* monoclinic Cs2WCl4F2 in C2/m: r2SCAN+U+rVV10 largest sphere-integrated spin magnetic moment 0.87 μB
* Hf8CoAu2 in C2/m: DFT-r2SCAN largest sphere-integrated spin magnetic moment 1.64 μB
* KNiAsO4 in R-3: r2SCAN+U largest sphere-integrated spin magnetic moment 1.71 μB; vs measured: ordered moment = 1.8 μB (for Ni, neutron powder diffraction)
* Y2Co2GeSiC in Cm: DFT-r2SCAN largest sphere-integrated spin magnetic moment 0.69 μB